Compound; Symmetry; System; Theory; Remark; Result; expt.
monoclinic BeCd4MgS6; Cm; -; PET-MAD-S 1.6 (machine-learned potential); without LO-TO splitting; top optical phonon 517 cm-1; -
C14 Os2Y; P6_3/mmc; ε_biax = +3.6% in the (0001) plane; optB88-vdW; -; volume 18 Å³/atom; -
orthorhombic Ag3BGa2O12Zn6; I222; ε_biax = +2.25% in the (010) plane; DFT-PBEsol; -; volume 12 Å³/atom; -
ErLa2O4Cl; P4/mmm; -; hybrid DFT (HSE06); "not the ground state; doubtful: the run may have ended in a false, metastable or unconverged electronic or spin state"; calculated band gap 0.0 eV; -
Ti3MoSi4C8; R3m; -; DFT-PBEsol; -; calculated band gap 0.0 eV; -
CsSrCO3F; P-6m2; -3% biaxial strain in the (11-20) plane, other dimensions held; DFT-PBEsol; -; mean in-plane stress, positive in tension -4.219 GPa; -
rhombohedral S6Sb2V; R3; -; r2SCAN+D3(BJ); -; energy of formation -0.4 eV/atom; -
orthorhombic Al4CuPt3; Pmmm; -; DFT-PBEsol; -; "reflectance at 589 nm 64.74 %; refractive index at 589 nm 2.490; extinction coefficient at 589 nm 4.008; extinction coefficient at 193 nm 1.901"; -
rhombohedral Hg2Mg5Se7; R3m; at the lattice parameters of Cd5Hg2Se7; PBEsol+D3; -; calculated band gap 0.6 eV; -
orthorhombic GaIr4Mn3; Pmmm; under biaxial strain of -2.4% in the (001) plane, other dimensions fixed; hybrid DFT (HSE06); -; calculated band gap 0.0 eV; -
triclinic C20H12N4NiS8; P-1; -; PBEsol+DMFT; -; calculated band gap 0.0 eV; -
D03 AlCu3; -; -; hybrid DFT (HSE06); -; calculated band gap 0.0 eV; -
orthorhombic AlMgRu; Amm2; -; DFT (r2SCAN); -; "density 5.676 g/cm³; mean distance to the nearest neighbour 2.602 Å; lattice constant a 4.249 Å; lattice constant b 3.213 Å; lattice constant c 13.06 Å; mean distance from the Al site to its 10 nearest neighbours 2.722 Å"; -
Sr2FeZnO6; Fm-3m; at 9 GPa; DFT (r2SCAN); -; calculated band gap 0.0 eV; -
orthorhombic Mo3Ti; Immm; -; RPA@r2SCAN; -; energy of formation -0.1 eV/atom; -
rhombohedral Ge5In2; R-3m; -; hybrid DFT (HSE06); doubtful; density of states within about 0.2 eV of the Fermi level 0.433 states/eV per atom; -
hexagonal Mn3Sn; P6_3/mmc; -; MS-PBEl; -; "density of states within about 0.2 eV of the Fermi level 0.648 states/eV per atom; spin polarisation near the Fermi level -6.16 %; largest spin moment on one atom 1.762 μB"; ordered moment 3 μB (for Mn, by neutron diffraction)
orthorhombic HfN4TiZr2; Pmmm; -; hybrid DFT (HSE06); -; density of states within about 0.4 eV of the Fermi level 0.292 states/eV per atom; -
Pb3HgTe4; P4/mmm; -; vdW-DF3-opt2; doubtful: it includes the strain energy of another functional's geometry; energy of formation -0.3 eV/atom; -
monoclinic BiCsKLaS4; P2/m; at the lattice parameters of CsKLaBiSe4; hybrid DFT (HSE06); -; calculated band gap 2.5 eV; -
cubic Fe4HfPt; F-43m; noncoplanar tetrahedral spin state; WC; -; net moment 0.0 μB/atom; -
rhombohedral F6InZn; R-3; under uniaxial strain of +1.2% in the [0001] direction; DFT (r2SCAN); -; "density of states within about 0.2 eV of the Fermi level 0.977 states/eV per atom; energy relative to the unstrained cell 0.521 meV/atom; uniaxial stress, positive in tension 0.570 GPa"; -
tetragonal CoIrNb2Pd8; P-4m2; -; SevenNet-l3i5 (machine-learned potential); -; volume 16 Å³/atom; -
RbMnAs; P4/nmm; -; BEEF-vdW; doubtful: this method may have relaxed the cell to another structure than the given one; volume 33 Å³/atom; volume 26.02 Å³/atom (diffraction)